Simulation summary

In1 S1 [No. 194] | PET-MAD-S 1.6+D3(BJ) (machine-learned potential) | volume: 26 Å³ per atom [expt.: In1 S1 (Pnnm): volume 23.29 Å³/atom (diffraction)]
Mo1 O1 S1 [No. 129] | DFT (LDA) | volume: 13 Å³ per atom
Al2 As1 P1 [No. 115] | GFN1-xTB (tight binding) | volume: 21 Å³ per atom
Ga5AlSb2As4 [P1] | DFT-r2SCAN | volume: 25 Å³ per atom